According to DFT (PBEsol), Ta2AsP (Imm2, #44) has a lattice parameter along the a axis of 3.351 Å, a b-axis lattice constant of 3.390 Å and a lattice parameter c of 11.45 Å.

According to DFT (PBEsol), cubic perovskite KNiF3 has a lattice parameter along the a axis of 3.976 Å. In the lab, it shows a = 4.01 Å (perovskite).

At the PBE+D3(BJ) level, HfPtSe3Te (Pm) shows a lattice parameter along the a axis of 6.076 Å, a b-axis lattice constant of 3.770 Å, a lattice parameter c of 12.29 Å, a density of 8.709 g/cm³, an average nearest-neighbor distance of 2.591 Å and an angle between the a and c axes of the conventional cell of 90.92 deg.

At the DFT (PBEsol) level, the titanium niobium oxide TiNbO4 (I-4m2, #119) shows a lattice parameter along the a axis of 3.902 Å, a lattice parameter c of 9.568 Å, a density of 4.668 g/cm³, an average nearest-neighbor distance of 1.988 Å and a minimum interatomic distance of 1.987 Å.

At the DFT (PBE) level, a copper-on-zinc substitution in cadmium mercury zinc sulfide CdHgZnS3 (P3m1, #156) (ε_biaxial = +2%, strain plane (0001) in the ordered-cell basis, doping level 1/4) shows a lattice parameter along the a axis of 4.170 Å, a lattice parameter c of 9.854 Å, a ⟨d_NN⟩ (dopant site, 4-fold coordination) of 2.409 Å and a change in cell volume per atom of -0.669 %.

According to DFT (PBE), the In-Ga-Bi compound InGa2Bi3 (P3m1, #156) has a lattice parameter along the a axis of 4.652 Å and a lattice parameter c of 11.45 Å.

According to DFT (PBEsol), an iron-on-titanium substitution in barium tin titanium oxide Ba2SnTiO6 (Fm-3m, #225) (sublattice concentration 1/4) has a lattice parameter along the a axis of 8.106 Å, a ⟨d_NN⟩ (dopant site, 6-fold coordination) of 1.960 Å and a change in cell volume per atom of -0.373 %.

According to DFT (PBE), a (100) film of TiSi (about 7 Å thick) has a lattice parameter along the a axis of 3.810 Å, a b-axis lattice constant of 4.192 Å, an average nearest-neighbor distance of 2.639 Å and a height difference Δz between the highest and lowest atoms of 5.532 Å.

According to r2SCAN+D3(BJ), a phosphorus-on-selenium substitution (next to 3 Hf) in hafnium tantalum selenide HfTaSe4 (P-3m1, #164) (sublattice concentration 1/16) has a lattice parameter along the a axis of 3.604 Å, a lattice parameter c of 12.33 Å, a ⟨d_NN⟩ (dopant site, 3-fold coordination) of 2.514 Å and a change in cell volume per atom of -1.684 %.

According to DFT (PBE), an indium-on-tin substitution (site 2 of 2) in mercury zinc tin phosphide HgZn2Sn3P6 (P-4m2, #115) (sublattice concentration 1/6) has a lattice parameter along the a axis of 4.069 Å, a lattice parameter c of 17.54 Å, a ⟨d_NN⟩ (dopant site, 4-fold coordination) of 2.566 Å and a change in cell volume per atom of -0.144 %.

According to DFT-LDA, TiTa3C3 (R3m) has a lattice parameter along the a axis of 3.072 Å and a lattice parameter c of 29.79 Å.

According to DFT (PBEsol), anatase TiO2 (I4_1/amd, #141) has a lattice parameter along the a axis of 3.773 Å, a lattice parameter c of 9.563 Å, a density of 3.896 g/cm³, an average nearest-neighbor distance of 1.930 Å and an average distance from Ti to its 6 nearest neighbors of 1.948 Å. Experimentally, it has a = 3.784, c = 9.515 Å (anatase) and a density of 3830 kg/m³, or 3.83 g/cm³ (anatase).

At the DFT (r2SCAN) level, a scandium-on-hafnium substitution (site 1 of 2) in hafnium niobium carbide Hf3Nb2C5 (R-3m, #166) (16.7% Sc substitution) shows a lattice parameter along the a axis of 3.230 Å, a ⟨d_NN⟩ (dopant site, 6-fold coordination) of 2.336 Å and a change in cell volume per atom of 0.051 %.

At the DFT (PBE) level, a lead-on-tin substitution in silver tin selenide AgSnSe2 (R-3m, #166) (14.3% Pb substitution) shows a lattice parameter along the a axis of 4.087 Å, a lattice parameter c of 19.72 Å, a ⟨d_NN⟩ (dopant site, 6-fold coordination) of 3.022 Å and a change in cell volume per atom of 0.795 %.

At the DFT (PBE) level, a gallium-on-silicon substitution (site 2 of 2) in vanadium molybdenum cobalt silicide V3MoCo4Si4 (P-43m, #215) (25% Ga substitution) shows a lattice parameter along the a axis of 5.474 Å, a ⟨d_NN⟩ (dopant site, 4-fold coordination) of 2.425 Å and a change in cell volume per atom of 1.308 %.

At the PBE+D3(BJ) level, a chromium-on-molybdenum substitution in MoVS2Se2 (P3m1, #156) (sublattice concentration 1/4) shows a lattice parameter along the a axis of 3.204 Å, a lattice parameter c of 12.08 Å, a ⟨d_NN⟩ (dopant site, 6-fold coordination) of 2.385 Å and a change in cell volume per atom of -1.163 %.

According to DFT (PBE), the praseodymium yttrium hydride PrYH6 (P4/mmm, #123) has a lattice parameter along the a axis of 3.698 Å, a lattice parameter c of 5.357 Å, a density of 5.346 g/cm³, an average nearest-neighbor distance of 2.264 Å and an average distance from Y to its 8 nearest neighbors of 2.245 Å.

At the DFT (PBEsol) level, L10 FePt shows a lattice parameter along the a axis of 2.684 Å, a lattice parameter c of 3.717 Å, a density of 15.55 g/cm³, an average nearest-neighbor distance of 2.657 Å and a minimum interatomic distance of 2.657 Å. Experimentally, it has a = 2.719, c = 3.722 Å (CuAu type (L1_0), primitive tetragonal cell, c/a = 1.369). Experimentally, FePt (tetraferroplatinum, tetragonal, P4/mmm) has a density of 15.16 g/cm³.

According to DFT (PBEsol), the scandium gallium aluminum nitride Sc2GaAlN4 (P3m1, #156) has a lattice parameter along the a axis of 3.319 Å, a lattice parameter c of 10.50 Å, a density of 4.022 g/cm³, an average nearest-neighbor distance of 1.975 Å and a minimum interatomic distance of 1.880 Å.

At the DFT (PBEsol) level, the Sc-Ta-Ga-Al compound ScTaGaAl (Pmm2, #25) shows a lattice parameter along the a axis of 2.909 Å, a b-axis lattice constant of 4.017 Å, a lattice parameter c of 5.845 Å, a density of 7.843 g/cm³, an average nearest-neighbor distance of 2.801 Å and a minimum interatomic distance of 2.737 Å.

At the DFT (PBEsol) level, GeSi5 (Pmma, #51) shows a lattice parameter along the a axis of 3.872 Å, a b-axis lattice constant of 3.880 Å and a lattice parameter c of 16.42 Å.

At the DFT (PBEsol) level, a gallium-on-zinc substitution in HgZnSSe (P3m1, #156) (sublattice concentration 1/9) shows a lattice parameter along the a axis of 4.046 Å, a lattice parameter c of 6.792 Å, a ⟨d_NN⟩ (dopant site, 4-fold coordination) of 2.453 Å and a change in cell volume per atom of 1.209 %.

According to DFT (r2SCAN), the zirconium titanium nitride ZrTi3N4 (Cmmm, #65) has a lattice parameter along the a axis of 6.154 Å, a b-axis lattice constant of 12.29 Å, a lattice parameter c of 4.345 Å, a density of 5.882 g/cm³, an average nearest-neighbor distance of 2.139 Å and an average distance from Zr to its 6 nearest neighbors of 2.192 Å.

According to DFT (PBE), the barium silver tin sulfide BaAg2SnS4 (I222, #23) has a lattice parameter along the a axis of 6.851 Å, a b-axis lattice constant of 7.366 Å, a lattice parameter c of 8.312 Å, a density of 4.751 g/cm³, an average nearest-neighbor distance of 2.553 Å and a minimum interatomic distance of 2.430 Å. Experiment gives it a = 6.854, b = 7.127, c = 8.117 Å (diffraction, on the paper's own axes) and a density of 5.003 g/cm³ (orthorhombic, single crystal, X-ray density).

At the DFT (PBE) level, Cd substituting for Ga in GaAlP2 (P3m1) (1 in 9) shows a lattice parameter along the a axis of 3.897 Å, a lattice parameter c of 6.416 Å, a ⟨d_NN⟩ (dopant site, 4-fold coordination) of 2.534 Å and a change in cell volume per atom of 1.126 %.

At the DFT (PBE) level, a (10-10)-cut slab of manganese niobium arsenide MnNbAs2 (with a thickness of about 9 Å) shows a lattice parameter along the a axis of 3.569 Å, a b-axis lattice constant of 6.119 Å, an average nearest-neighbor distance of 2.510 Å and a height difference Δz between the highest and lowest atoms of 8.491 Å.

According to DFT (PBE), a gallium-on-silicon substitution in lanthanum ruthenium silicide LaRu3Si2 (P6/mmm, #191) (16.7% Ga substitution) has a lattice parameter along the a axis of 5.734 Å, a lattice parameter c of 3.584 Å, a ⟨d_NN⟩ (dopant site, 6-fold coordination) of 2.598 Å and a change in cell volume per atom of 0.922 %.

At the DFT (PBEsol) level, a magnesium-on-scandium substitution in O3-NaScO2 (R-3m, #166) (sublattice concentration 1/7) shows a lattice parameter along the a axis of 3.138 Å, a lattice parameter c of 16.22 Å, a ⟨d_NN⟩ (dopant site, 6-fold coordination) of 2.146 Å and a change in cell volume per atom of -0.568 %.

According to DFT (PBEsol), the cadmium mercury telluride CdHg2Te3 (Imm2, #44) has a lattice parameter along the a axis of 4.602 Å, a b-axis lattice constant of 13.79 Å, a lattice parameter c of 6.489 Å, a density of 7.232 g/cm³, an average nearest-neighbor distance of 2.808 Å and a minimum interatomic distance of 2.804 Å.

At the DFT (PBEsol) level, Co substituting for Ni (site 3 of 4) in Ni4GeSi3 (Pm) (1 in 16) shows a lattice parameter along the a axis of 5.172 Å, a b-axis lattice constant of 3.339 Å, a lattice parameter c of 5.610 Å, a ⟨d_NN⟩ (dopant site, 10-fold coordination) of 2.462 Å and a change in cell volume per atom of -0.141 %.

At the DFT (PBEsol) level, a cadmium-on-indium substitution in indium lithium oxide InLiO (P4/mmm, #123) (ε_biaxial = -1.5%, strain plane (001) in the ordered-cell basis, doping level 1/8) shows a lattice parameter along the a axis of 2.938 Å, a lattice parameter c of 4.482 Å, a ⟨d_NN⟩ (dopant site, 2-fold coordination) of 2.359 Å and a change in cell volume per atom of 0.222 %.

At the DFT (r2SCAN) level, a chlorine-on-oxygen substitution (next to 2 Ge and 1 Si) in SnGe2SiO8 (C2/m, #12) (12.5% Cl substitution) shows a lattice parameter along the a axis of 9.760 Å, a b-axis lattice constant of 5.887 Å, a lattice parameter c of 4.924 Å, a ⟨d_NN⟩ (dopant site, 3-fold coordination) of 2.484 Å and a change in cell volume per atom of 19.92 %.